First-principles data

| Crystal | Space group | Case | observed | Method | Remark | Volume [Å³/atom] |
|---|---|---|---|---|---|---|
| HgAg$_2$ | P6/mmm | - | - | PBE | - | 19.6 |
| cubic caesium lead triiodide | - | - | CsPbI3 (Pnma): volume = 47.46 Å³/atom (295 K, diffraction) | PBE | - | 52.1 |
| Pb$_5$C$_4$Ge | R3m | at 2 GPa | - | MACE-MPA-0 (machine-learned potential) | - | 20.4 |
| TaCl$_2$Br$_2$ | Cm | at 3 GPa | - | PBE+D3(BJ) | - | 23.8 |
| YMn2O4 | C2/c | -1% biaxial strain in the (001) plane | - | SevenNet-0 (machine-learned potential) | not the ground state | 13.3 |
| Hf$_5$C$_2$N$_3$ | I4/mmm | - | - | PBE | - | 11.9 |
| hexagonal yttrium monoaluminate | P6$_3$/mmc | - | volume = 12.34 Å³/atom (diffraction) | PBEsol | - | 11.7 |
| GaInSeTe | R3m | -3% biaxial strain in the (0001) plane | - | PET-OMAD-S+D3(BJ) (machine-learned potential) | - | 26.4 |
| PtSiCSn | P3m1 | - | - | MACE-MPA-0 (machine-learned potential) | - | 16.9 |
| CdCaAsCl | Pmm2 | at 1 GPa | - | r2SCAN | - | 24.5 |
| Zn$_2$NF (zinc nitride fluoride) | P$\bar{4}$m2 | at 5 GPa | - | PBEsol | - | 13.0 |
| rock-salt neodymium monosulfide | - | +1.2% uniaxial strain along [001] | unstrained NdS (Fm-3m): volume = 23.03 Å³/atom (diffraction) | PBEsol+U | - | 23.0 |
| Zr$_2$S$_2$SeTe | P3m1 | - | - | vdW-DF | - | 28.0 |
| HfMoTi2O8 | P422 | - | - | PBE | - | 10.3 |
| Sb$_2$GaP$_2$As | Cm | - | - | PBE | - | 29.3 |
| Co$_6$TiGe$_3$Si$_3$ | P3m1 | - | - | PBE | - | 12.4 |